Simulation summary

crystal	space group	case	measured	method	remark	result
TiCo	Pm$\bar{3}$m	using the CoFe cell parameters	-	r2SCAN+rVV10	-	⟨v$_F$⟩ 4.680 10⁵ m/s
TaMoSe4	P-6m2	-	-	rev-vdW-DF2	-	volume per atom 21.3 Å³/atom
C15 LaPt2	Fd-3m	-	volume 19.43 Å³/atom (diffraction)	PBE	-	volume per atom 20.3 Å³/atom
Mg5ZnO6	Cmmm	at 5 GPa	-	r2SCAN	-	volume per atom 9.1 Å³/atom
GeSi2C2Sn	P3m1	-	-	r2SCAN	-	formation energy per atom 0.42 eV/atom
Sn2S3Se	Cm	+2.4% biaxial strain in the (100) plane	-	PBE+D3(BJ)	doubtful	electron effective mass m* 0.35 m0
LuNbS4	No. 119	at a pressure of 3 GPa	-	PBEsol	-	volume per atom 21.4 Å³/atom
Zn$_5$Mg$_3$Se$_8$	Pm	-	-	MACE-MPA-0 (machine-learned potential)	-	G$_{Hill}$ 21.15 GPa; polycrystalline Young's modulus (Hill) 55.83 GPa; Hill-averaged Poisson ratio 0.320; longitudinal acoustic velocity (polycrystalline average) 4.323 km s⁻¹; speed of sound (shear waves, polycrystal) 2.225 km s⁻¹; θ$_D$ from elastic constants 253.5 K
TiPbBa$_2$O$_6$	Pmm2	uniaxial ε_[100] = -3.6%, ε$_⊥$ = 0	-	r2SCAN	-	average distance from each atom to its closest neighbor 2.127 Å; minimum first-shell distance around Pb 2.004 Å; maximum first-shell bond length around lead 2.194 Å
ScInN$_2$	Pna2$_1$	uniaxial strain ∥ [100]: +1.2%	-	vdW-DF	-	calculated direct band gap 2.440 eV
NiPdCo	P$\bar{3}$m1	-	-	LDA (VWN)	-	calculated band-gap energy 0.00 eV
tetragonal BaNi2As2	I4/mmm	-	-	LDA	-	volume per atom 18.8 Å³/atom
Fe3P2O10	C2/m	-1% uniaxial strain along [100]	-	PBE	-	average DOS within approximately ±0.4 eV of the Fermi level 0.329 states/eV per atom; near-E$_F$ spin polarization -29.31 %; maximum local spin moment 3.840 μ_B; strain energy per atom 0.466 meV atom⁻¹; uniaxial stress (tension positive) -1.153 GPa
MoO3	-	sheet, +0.75% biaxial strain in its plane	-	PBE+SOC	-	ionization potential 8.20 eV
Ge$_2$SnSe$_2$Te	Imm2	-	-	rev-vdW-DF2	-	volume per atom 27.2 Å³/atom
Sr2ZrTiO6	Pmm2	-	-	PBEsol	-	volume per atom 13.1 Å³/atom